Calculated properties

ammonium tetrafluorogallate (I-4c2) / HSE06 hybrid DFT / theoretical bandgap 8.03 eV
CsLa2CuTeS3 (Cmcm) / HSE06 hybrid DFT / theoretical bandgap 2.29 eV
lead titanium oxide (Cmcm) / HSE06 hybrid DFT / theoretical bandgap 4.37 eV
Nb2Ni7Ga5 (P-3m1) / r2SCAN meta-GGA / theoretical bandgap 0.00 eV
Na7Co3Al4O14 (C2/m) / r²SCAN+rVV10 / theoretical bandgap 2.10 eV
BaGaH5 (F-43m), start: r²SCAN / GW (G₀W₀@r²SCAN) / theoretical bandgap 4.31 eV
Li2IBr (R-3m) / r²SCAN+D4 / theoretical bandgap 4.40 eV
CaSmCuCoO6 (Cm) / r2SCAN meta-GGA (remark: 4f levels left out) / theoretical bandgap 0.41 eV
silver tetrafluoroaurate (C2/m) / r²SCAN+rVV10 / theoretical bandgap 1.27 eV
KBaScF6 (F-43m) / r2SCAN meta-GGA / theoretical bandgap 7.88 eV
Li8PtN2 (P6/mmm) / r²SCAN+rVV10 / theoretical bandgap 0.00 eV
Ba2Se2S (I41md) / HSE06 hybrid DFT / theoretical bandgap 1.58 eV
Rb2TeBr2Cl4 (I4/m) / HSE06 hybrid DFT / theoretical bandgap 2.84 eV
NaLi2H3 (C2/m) / HSE06 hybrid DFT / theoretical bandgap 4.74 eV
LiBi (Pnma) / r²SCAN+rVV10 / theoretical bandgap 0.00 eV; vs measured: LiBi (α, L1_0, P4/mmm): band gap 0 eV (a metal, no gap)
MnCuAl2 (P4/mmm) / r2SCAN meta-GGA / theoretical bandgap 0.00 eV
Hg2AsBr (Pmma) / HSE06 hybrid DFT / theoretical bandgap 1.16 eV
LiSrAs (Pnma) / HSE06 hybrid DFT / theoretical bandgap 1.69 eV
RbTl(SeO4)2 (P321) / HSE06 hybrid DFT / theoretical bandgap 3.59 eV
In3AsSe2I2 (Imm2) / DD-r²SCANH with spin-orbit coupling / theoretical bandgap 1.63 eV
Na2BaZrS4 (I-42d) / HSE06 hybrid DFT / theoretical bandgap 3.64 eV
LiAlSiS4 (C2) / r²SCANh / theoretical bandgap 4.20 eV
AuI2Br (I4/mcm) / HSE06 hybrid DFT / theoretical bandgap 1.09 eV
TlInI2 (Fm-3m) / HSE06+D3 / theoretical bandgap 1.46 eV
CaPbTi2O6 (Pmm2) / HSE06 hybrid DFT / theoretical bandgap 3.97 eV
calcium tantalum oxynitride (Cmc21) / DD-r²SCANH with spin-orbit coupling / theoretical bandgap 3.74 eV; vs measured: CaTaO2N (orthorhombic perovskite, Pnma): band gap 2.4 eV (powder, diffuse reflectance)
PbPdSi(P2O7)2 (P21/m) / DD-r²SCANH with spin-orbit coupling / theoretical bandgap 5.75 eV
Na2SiO3 (Cmc21) / HSE06 hybrid DFT / theoretical bandgap 5.81 eV
LiNbO3-type MgTiO3 (R3c) / HSE06 hybrid DFT / theoretical bandgap 5.17 eV; vs measured: MgTiO3 (R-3): band gap 3.7 eV (298 K)
half-Heusler YPdBi (F-43m) / HSE06 hybrid DFT / theoretical bandgap 0.31 eV; vs measured: band gap 0.1 eV (4.6 K, scanning tunnelling spectroscopy)
Pb4OSe3 (P4/nmm) / HSE06 hybrid DFT / theoretical bandgap 0.93 eV
KTe3 (Amm2) / r²SCAN+rVV10 / theoretical bandgap 0.00 eV